{"formula": "MgNi₂", "sg": "P6₃/mmc", "xc": "r²SCAN", "E_form [eV atom⁻¹]": -0.16, "expt.": "MgNi2 (MgNi2 type (C36), P63/mmc): formation enthalpy = -55.3 kJ/mol (298 K)"}
{"formula": "β-YAl3", "sg": "R-3m", "xc": "r²SCAN", "E_form [eV atom⁻¹]": -0.46, "expt.": "YAl3 (P63/mmc): formation enthalpy = -185.6 kJ/mol (Calvet calorimetry)"}
{"formula": "Ti₃NiGa₂", "sg": "P4/mmm", "xc": "r²SCAN", "E_form [eV atom⁻¹]": -0.46}
{"formula": "indium monofluoride", "sg": "Aem2", "xc": "r2SCAN+rVV10", "E_form [eV atom⁻¹]": -1.82}
{"formula": "KCuMgS₂", "sg": "P2/c", "xc": "r²SCAN", "E_form [eV atom⁻¹]": -1.18}
{"formula": "La₃Zn₂In₄", "sg": "C2/m", "xc": "r²SCAN", "E_form [eV atom⁻¹]": -0.60}
{"formula": "AgSbOSe", "sg": "P4/nmm", "xc": "r²SCAN", "E_form [eV atom⁻¹]": -0.58}
{"formula": "K₃SrIn₃I₈", "sg": "R-3m", "xc": "r2SCAN+rVV10", "E_form [eV atom⁻¹]": -1.23}
{"formula": "LiFeF₅", "sg": "C2/c", "xc": "r2SCAN+U", "E_form [eV atom⁻¹]": -2.45}
{"formula": "La₂Nb₂O₅S₂", "sg": "I4/mmm", "xc": "r²SCAN", "E_form [eV atom⁻¹]": -2.88}
{"formula": "Ag3ClF2", "sg": "Pmmn", "xc": "r²SCAN", "E_form [eV atom⁻¹]": -0.98}
{"formula": "Mg₃Rh₅P₂", "sg": "P4/mbm", "xc": "r²SCAN", "E_form [eV atom⁻¹]": -0.74}